{"formula": "trigonal Nb3TaSe8", "sg": "P3m1", "xc": "PBE+D3(BJ)", "unit cell dimension a [Å]": 3.421, "c-axis length [Å]": 24.52, "ρ_calc [g/cm³]": 7.292, "mean NN distance [Å]": 2.591}
{"formula": "tetragonal RhIr", "sg": "P4/mmm", "case": "biaxial ε_∥ = -1.5%, (001) plane", "xc": "DFT (PBE)", "remark": "without LO-TO splitting", "maximum zone-center phonon frequency (no LO-TO splitting) [cm-1]": 210}
{"formula": "InGaO3", "sg": "P63/mmc", "case": "+1.6% biaxial strain in the (0001) plane, other dimensions held", "xc": "DFT (PBE)", "mean NN distance [Å]": 2.038, "minimum first-shell distance around O [Å]": 1.976, "longest O bond length in the first coordination shell [Å]": 2.241}
{"formula": "rhombohedral TiHfCd2O6", "sg": "R3", "xc": "MACE-MPA-0 (machine-learned potential)", "remark": "without LO-TO splitting", "maximum zone-center phonon frequency (no LO-TO splitting) [cm-1]": 680}
{"formula": "tetragonal SnGaCo2", "sg": "P4/mmm", "xc": "DFT (PBE)", "V/N [Å³/atom]": 13.9}
{"formula": "tetragonal Hf2LaKO6", "sg": "P4/mmm", "xc": "DFT (PBEsol)", "average electron effective mass [m₀]": 0.56}
{"formula": "tetragonal ZnMg3S2Se2", "sg": "I4/mmm", "case": "uniaxial [100] strain of +0.75%", "xc": "DFT (PBE)", "c-axis length [Å]": 10.71, "ρ_calc [g/cm³]": 3.914, "mean NN distance [Å]": 2.654, "minimum first-shell distance around Se [Å]": 2.659, "longest Se bond length in the first coordination shell [Å]": 2.684, "average Poisson strain [%]": -0.188}
{"formula": "monoclinic Zn2SnSeTe2", "sg": "Cm", "xc": "MACE-MPA-0 (machine-learned potential)", "formation energy per atom [eV per atom]": -0.38}
{"formula": "InF3", "sg": "R-3c", "xc": "PET-OMat-S (machine-learned potential)", "V/N [Å³/atom]": 16.2, "lab value": "volume = 15.19 Å³/atom (diffraction)"}
{"formula": "rhombohedral Bi2Sb2S3Te3", "sg": "R3m", "xc": "PBE+D3(BJ)", "B_0 [GPa]": 40}
{"formula": "monoclinic Fe2Rb2Ge2O7", "sg": "Cm", "xc": "DFT (r2SCAN)", "total magnetic moment per atom [μB per atom]": 0.62}
{"formula": "orthorhombic Nb2Cs2I3Br3", "sg": "Amm2", "case": "biaxially strained by +1% in the (001) plane, cell otherwise fixed", "xc": "DFT (r2SCAN)", "computed E_gap [eV]": 0.89}